Janus SnSSe in P3m1, sheet, 3L
functional: GGA-PBEsol
remark: doubtful
ionization potential: 6.36 eV

cubic titanium(IV) carbide
functional: DFT-LDA
density of states within about 0.4 eV of the Fermi level: 0.164 states/eV per atom

NiAl in R-3m, (10-10) surface, 6.2 Å film
functional: GGA-PBEsol
work function: 4.38 eV
observed: NiAl (Pm-3m): work function 4.8 eV (single crystal, (110) face)

Rh2CoNiTiAl3 in Amm2
functional: GGA-PBEsol
density: 7.343 g/cm³
mean distance to the nearest neighbour: 2.531 Å
lattice constant a: 3.030 Å
lattice constant b: 8.232 Å
lattice constant c: 8.201 Å
mean distance from Al to its 8 nearest neighbours: 2.552 Å

M-yttrium orthotantalate in C2/c, Zr_Y defect, site fraction 1/4
functional: DFT-LDA
remark: doubtful: differences from other cells or methods may come from unequal k-meshes, smearings or other settings
largest spin moment on one atom: 0.032 μB

AlY3N4 in P-43m, neutral V_N defect, 32-site supercell
functional: GGA-PBEsol
remark: doubtful
net spin moment of the cell: 0.333 μB
largest spin moment on one atom: 0.007 μB

Mg4SnGeSi2O12 in P1
functional: DFT-LDA
remark: doubtful: it includes the strain energy of another functional's geometry
energy of formation: -2.69 eV per atom

orthorhombic GeS in Pnma, sheet, 1 layer
functional: DFT-LDA
electron affinity: 3.64 eV
observed: GeS (Pnma): electron affinity 4.11 eV (photoemission ionisation energy minus band gap)

ordered GaTe0.5S0.5, sheet
functional: GGA-PBE
remark: doubtful
ionization potential: 4.92 eV

Cr2I2ClBr3, sheet
functional: DFT-LDA
hole mass (harmonic mean over directions): 6.198 m_e
largest spin moment on one atom: 3.203 μB

PbCa3F8 in Pm-3m, neutral V_F defect, 24-atom cell, μi = μi(pure element)
functional: GGA-PBE
defect formation energy: 5.71 eV

B1 indium mononitride, neutral H_i defect, 32-site supercell
functional: GGA-PBE
calculated gap between filled and empty levels: 0.000 eV

RuPd2NiSi8 in Cm
functional: GGA-PBEsol
mean distance from Pd to its 8 nearest neighbours: 2.481 Å

Cr3Nb2TaN6 in P31m
functional: GGA-PBEsol
net moment: 0.31 μB per atom

cooperite (platinous sulfide)
functional: GGA-PBEsol
bulk modulus: 149 GPa

beta-manganese monoboride, (001) face, film thickness 8.1 Å
functional: GGA-PBEsol
work function: 4.94 eV

MgCdSe2 in P63mc, (10-10) surface, 7.5 Å film
functional: HSE06@PBE
calculated smallest direct gap: 2.237 eV

ordered Mg0.5CdZn0.5SO in Amm2
functional: GGA-PBEsol
volume: 18.8 Å³ per atom

CoRuAl2 in P4/mmm, (110) surface, 10.3 Å film
functional: RPBE
remark: doubtful: it includes the strain energy of another functional's geometry
surface energy: 1.99 J/m²

SnIn3 in I4/mmm
functional: PET-OMAD-S (machine-learned potential)
bulk modulus: 44 GPa

ordered Ge0.4Si0.6 in C2/m
functional: GGA-PBEsol
volume: 21.2 Å³ per atom

zinc-blende cadmium(II) selenide in F-43m, (110) face, film thickness 4.4 Å
functional: HSE06@PBE
ionization potential: 6.34 eV
observed: CdSe (phase not stated): ionisation energy 6.62 eV (single crystal, (110) face, 1x1 surface)

Ge2MnTe4 in R3m
functional: DFT-LDA
net moment: 0.46 μB per atom

ZnCu in R-3m, (11-20) face, film thickness 3.9 Å
functional: GGA-PBE
remark: doubtful: it includes the strain energy of another functional's geometry
surface energy: 1.20 J/m²